Calculations on RbCoF3 (Pm-3m) with MS2 (remark: without LO-TO splitting) yield a highest phonon wavenumber at q = 0 (without LO–TO splitting) of 383 cm⁻¹. Experimentally, RbCoF3 (Pm-3m) has a highest zone-centre phonon of 372.6 cm⁻¹ (infrared reflectivity fit).

With RPBE, we obtain for geikielite (magnesium titanium trioxide) (remark: without LO-TO splitting) a highest phonon wavenumber at q = 0 (without LO–TO splitting) of 678 cm⁻¹. Experiment gives it a highest zone-centre phonon of 714 cm⁻¹ (powder, 293 K, Raman spectroscopy).

Calculations on 1T-platinum disulphide with rev-vdW-DF2 (remark: without LO-TO splitting) yield a highest phonon wavenumber at q = 0 (without LO–TO splitting) of 326 cm⁻¹. When PtS2 (P-3m1) is measured, the highest zone-centre phonon is 343 cm⁻¹ (film, Raman).

With vdW-DF-cx, we obtain for CsCl-type caesium bromide (Pm-3m) (remark: without LO-TO splitting) a highest phonon wavenumber at q = 0 (without LO–TO splitting) of 74 cm⁻¹. Measurements on it find a highest zone-centre phonon of 76.39 cm⁻¹ (measured phonon dispersion).

With r2SCAN meta-GGA, we obtain for ZnTe (F-43m) (remark: without LO-TO splitting) a highest phonon wavenumber at q = 0 (without LO–TO splitting) of 176 cm⁻¹. As measured, ZnTe (F-43m) has a highest zone-centre phonon of 177 cm⁻¹ (zinc blende, single crystal, 300 K, off-resonance Raman).

With OFR2, we obtain for Ti<sub>3</sub>AlC<sub>2</sub> (titanium aluminium carbide 312) (P6<sub>3</sub>/mmc) (remark: without LO-TO splitting) a highest phonon wavenumber at q = 0 (without LO–TO splitting) of 667 cm⁻¹. Experimentally, Ti3AlC2 (P63/mmc) has a highest zone-centre phonon of 663 cm⁻¹ (by Raman scattering).

With LAK, we obtain for tetragonal bismuth(III) oxybromide (remark: without LO-TO splitting) a highest phonon wavenumber at q = 0 (without LO–TO splitting) of 463 cm⁻¹.

Calculations on CaO (burnt lime) with rVV10 (remark: without LO-TO splitting) yield a highest phonon wavenumber at q = 0 (without LO–TO splitting) of 276 cm⁻¹. As measured, it has a highest zone-centre phonon of 295 cm⁻¹ (infrared dielectric response).

With LAK, we obtain for rocksalt magnesium monosulfide (remark: without LO-TO splitting) a highest phonon wavenumber at q = 0 (without LO–TO splitting) of 222 cm⁻¹. Experimentally, it has a highest zone-centre phonon of 240 cm⁻¹ (infrared spectroscopy).

Calculations on chalcostibite CuSbS2 (Pnma) with r2SCAN meta-GGA (remark: without LO-TO splitting) yield a highest phonon wavenumber at q = 0 (without LO–TO splitting) of 340 cm⁻¹. In experiments on CuSbS2 (chalcostibite, Pnma), the highest zone-centre phonon is 335 cm⁻¹ (film, Raman).

Calculations on Ta<sub>4</sub>AlC<sub>3</sub> (P6<sub>3</sub>/mmc) with PET-MAD, harmonic, on a structure that the potential relaxed and DFT didn't (remark: without LO-TO splitting) yield a highest phonon wavenumber at q = 0 (without LO–TO splitting) of 705 cm⁻¹. In the lab, it shows a highest zone-centre phonon of 685 cm⁻¹ (α, highest Raman-active mode, E1g, Raman spectroscopy).

With rev-vdW-DF2, we obtain for orthorhombic palladium diselenide (remark: without LO-TO splitting) a highest phonon wavenumber at q = 0 (without LO–TO splitting) of 199 cm⁻¹. When it is measured, the highest zone-centre phonon is 271.5 cm⁻¹ (orthorhombic puckered pentagonal layered, 300 K, Raman).